{"formula": "Th3P4-type U3Sb4", "xc": "r2SCAN+rVV10", "atomic volume [Å3/atom]": 27.9, "observed": "volume = 27.02 Å³/atom (diffraction)"}